formula & space group & case & measured & functional & remark & result \\
\hline
W3N & P6322 & - & - & DFT-PBEsol & - & volume per atom 13.1 Å³ per atom \\
CoGeO3 & R32 & spin-unpolarized & - & rSCAN & - & DOS near EF (about ±0.4 eV) 0.739 states/eV per atom \\
Ta8Nb3 & C2/m & pressure: 1.5 GPa & - & DFT-PBEsol & - & volume per atom 17.5 Å³ per atom \\
ordered In0.2Ga0.4Al0.4P & I-4m2 & - & - & PET-OMat-S (machine-learned potential) & - & bulk elastic modulus 75 GPa \\
SnTiO3 & I4/m & - & SnTiO3 (R-3): band gap 1.82 eV (powder, diffuse reflectance) & DFT-HSE06 & - & computed band gap 2.24 eV \\
Ti4NbMo3Fe4 & P2/m & pressure: 8 GPa & - & DFT-r2SCAN & - & DOS near EF (about ±0.4 eV) 0.929 states/eV per atom \\
PtCu3 & Pm-3m & (110) in-plane biaxial strain of +1% & - & vdW-DF & - & DOS near EF (about ±0.2 eV) 0.390 states/eV per atom \\
In2Al4As5P & P3m1 & - & - & DFT-r2SCAN & - & computed direct band gap 1.301 eV \\
ordered Cd0.5Mg0.5S0.5Te0.5 & I-4m2 & pressure: 6 GPa & - & PBEsol+D3(BJ) & - & DOS near EF (about ±0.2 eV) 0.106 states/eV per atom \\
YHfIr2 & P4/mmm & - & - & DFT-r2SCAN & - & DOS near EF (about ±0.2 eV) 0.614 states/eV per atom; Fermi velocity averaged over the Fermi surface 4.172 10⁵ m/s \\
ordered BeZnS1.5Se0.5 & P3m1 & - & - & DFT-PBEsol & without LO-TO splitting & maximum zone-center phonon frequency (no LO-TO splitting) 603 cm-1 \\
LiNi2 & Pnma & on the lattice of MgNi2 & - & DFT-PBEsol & - & longitudinal wave velocity of the polycrystalline aggregate 3.996 km/s; transverse acoustic velocity vT in polycrystalline form 2.244 km/s; Debye temperature derived from elastic moduli 322.5 K \\